formula & space group & case & expt. & theory & remark & formation enthalpy [eV atom⁻¹] \\
\hline
cooperite (platinum monosulfide) & - & - & formation enthalpy = -81.6 kJ/mol (cooperite) & PET-OMat-S (machine-learned potential) & - & -0.44 \\
WMoRuNi & Pmm2 & - & - & DFT-LDA & doubtful: it includes the strain energy of another functional's geometry & 0.04 \\
Co3Pd2Si5 & P4/mmm & - & - & r2SCAN meta-GGA & - & -0.22 \\
Mn4AlC2As & P-6m2 & spins ferromagnetic & - & GAM & doubtful: it relaxed to a cell whose proportions differ from the given one's by over 8% & 0.22 \\
Nb2VPt & P42/mmc & spins ferromagnetic & - & r2SCAN meta-GGA & doubtful: it includes the strain energy of another functional's geometry & -0.42 \\
WPt5 & P-62m, No. 189 & - & - & DFT (PBEsol) & - & -0.19 \\
TiHf2NbO8 & C222, No. 21 & - & - & SOGGA11 & doubtful: it includes the strain energy of another functional's geometry & -2.88 \\
La4SbS7 & P-4m2, No. 115 & - & - & DFT (PBEsol) & - & -1.82 \\
Sc2FeC2 & C2/m, No. 12 & - & - & LAK & doubtful: it includes the strain energy of another functional's geometry & -0.31 \\
Sr3PbHf2O9 & P-3m1, No. 164 & - & - & r2SCAN meta-GGA & - & -3.10 \\
AuCu2In2 & I4mm & - & - & r2SCAN meta-GGA & - & 0.02 \\
RbTlHg2Sb2 & P-3m1, No. 164 & - & - & PBEsol+D3(BJ) & doubtful: it includes the strain energy of another functional's geometry & -0.12 \\
copper zinc tin sulfide & Aem2, No. 39 & - & Cu2ZnSnS4 (I-4): formation enthalpy = -468 kJ/mol (at 298 K, by reaction calorimetry from simple sulphides) & DFT (PBEsol) & - & -0.41 \\
Mg3Hg3S4Te2 & P3m1, No. 156 & - & - & DFT (PBEsol) & - & -0.68 \\
Zr3GeN & Cmcm & - & - & DFT-LDA & doubtful: it includes the strain energy of another functional's geometry & -1.40 \\
Hf4CB & I41md & - & - & r2SCAN meta-GGA & - & -0.54 \\
Zr2VSb & P4/mmm, No. 123 & - & - & DFT (PBEsol) & - & -0.30 \\
Co5Cu4 & I4/mmm, No. 139 & - & - & DFT (PBEsol) & - & 0.13 \\
MoCr2Ge & Ama2, No. 40 & - & - & PET-OMat-S (machine-learned potential) & - & -0.06 \\
NiRu & Pm-3m, No. 221 & - & - & HSE06 hybrid DFT & doubtful: it includes the strain energy of another functional's geometry & 0.38 \\
GaAl4As2Sb3 & I-4m2, No. 119 & - & - & HSE06 hybrid DFT & - & -0.36 \\
MgInCl5 & Immm, No. 71 & - & - & HSE06 hybrid DFT & - & -1.35 \\
Hf2CS MAX phase & P63/mmc & - & - & DFT (PBEsol) & - & -1.47 \\
double perovskite La2ZnPtO6 & - & - & - & MACE-MPA-0 (machine-learned potential) & - & -2.36 \\
Y6ScBN8 & P2/m & - & - & PET-OMAD-S (machine-learned potential) & - & -1.35 \\
In2Al2PSb3 & P-4m2 & - & - & PET-OMat-S (machine-learned potential) & - & -0.14 \\
FePt4Zn & P4/mmm, No. 123 & - & - & HSE06 hybrid DFT & doubtful: it includes the strain energy of another functional's geometry & -0.47 \\
Zr4SSe6Te & Cm & - & - & r²SCAN+D3(BJ) & - & -1.38 \\
Cu3InSe6 & Cmmm, No. 65 & - & - & DFT (PBEsol) & - & -0.07 \\
BaSr2CaZr2Ti2O12 & R3m & - & - & r²SCAN+rVV10 & doubtful: it includes the strain energy of another functional's geometry & -3.58 \\
La6IrO12 & R-3, No. 148 & - & - & r2SCAN meta-GGA & - & -3.19 \\
Sc3InS6 & Cmc21, No. 36 & - & - & DFT (PBEsol) & - & -1.55 \\